Calculated properties

PET-OMat-S (machine-learned potential) gives ordered MnCoPdGa0.5Al0.5 (P-4m2) a B_0 of 151 GPa.

PBEsol gives SnMgBr6 (R-3) a B_0 of 24 GPa.

MACE-MPA-0 (machine-learned potential) predicts that Au2Mo (P6/mmm) has a B_0 of 178 GPa.

rev-vdW-DF2 predicts that PAt3 (R-3) has a B_0 of 14 GPa.

PET-MAD-S 1.6 (machine-learned potential) gives AlRh2Ta (P4/mmm) a B_0 of 204 GPa.

MACE-MPA-0 (machine-learned potential) predicts that Mo2Co3Ag2 (R3m) has a B_0 of 156 GPa.

HSE06 predicts that HgIrBa2N (P4/mmm) has a B_0 of 63 GPa.

BEEF-vdW gives Heusler FeCo2Si a B_0 of 197 GPa.

MACE-MPA-0 (machine-learned potential) gives LiPrS2 (R-3m) a B_0 of 43 GPa.

PBEsol predicts that AuYSrS3 (P21/m) has a B_0 of 58 GPa.

r²SCAN+rVV10 predicts that CaH2Se2 (P-3m1) (lattice parameters set to CaH2S2 values) has a B_0 of 37 GPa.

MACE-MPA-0 (machine-learned potential) predicts that ordered HgS0.25Se0.75 (C2/m) has a B_0 of 53 GPa.

As measured, ZrGeO4 (I41/a) has a bulk modulus of 238 GPa. PBEsol gives ZrGeO4 (R-3m) a B_0 of 217 GPa.

rev-vdW-DF2 gives ordered In0.5Ga0.5Te (P3m1) a B_0 of 23 GPa.

PET-OMat-S (machine-learned potential) gives GaAl2Zn3Rh6 (Cmmm) a B_0 of 176 GPa.

MACE-MPA-0 (machine-learned potential) predicts that RuFeCe2Si2 (P-4m2) has a B_0 of 60 GPa.

MACE-MPA-0 (machine-learned potential) predicts that Ru3GaGe2 (P6/mmm) has a B_0 of 152 GPa.

SevenNet-l3i5 (machine-learned potential) gives Co2PdRu2Mn (P4mm) (remark: not the ground state) a B_0 of 138 GPa.

SevenNet-0 (machine-learned potential) predicts that lithium aluminum selenide (LiAlSe2) (I-42d) has a B_0 of 35 GPa.

PBEsol predicts that PbAl4 (P-3m1) has a B_0 of 62 GPa.

rev-vdW-DF2 predicts that VSrI4 (P2/m) has a B_0 of 15 GPa.

r2SCAN gives IrRhNi2Al4 (R-3m) a B_0 of 200 GPa.

PET-OMat-S (machine-learned potential) predicts that Al3S4 (C2/m) has a B_0 of 63 GPa.

MACE-MPA-0 (machine-learned potential) predicts that AuCuNi5Ir (Immm) has a B_0 of 200 GPa.

SevenNet-0 (machine-learned potential) predicts that MnRu5Si4 (P4/mmm) (remark: not the ground state) has a B_0 of 259 GPa.

PBEsol predicts that Al3Co4Si (P4/mmm) has a B_0 of 201 GPa.

When FeSi (P213) is measured, the bulk modulus is 178 GPa (X-ray diffraction in a diamond anvil cell). PET-OMAD-S (machine-learned potential) gives ε-FeSi (P213) a B_0 of 214 GPa.

r2SCAN gives ZnLi2SiTe4 (I-4) a B_0 of 30 GPa.

PET-MAD-S 1.6 (machine-learned potential) predicts that HfSc2MgN4 (P2/m) has a B_0 of 197 GPa.

r2SCAN predicts that Mn2GaS4 (Fd-3m) (remark: not the ground state) has a B_0 of 85 GPa.

In experiments on GaAs (F-43m), the bulk modulus is 74.66 GPa (298 K, isothermal). PBEsol gives NaCl-type gallium arsenide a B_0 of 83 GPa.

PBEsol predicts that AgCuP2N4 (I-4) has a B_0 of 207 GPa.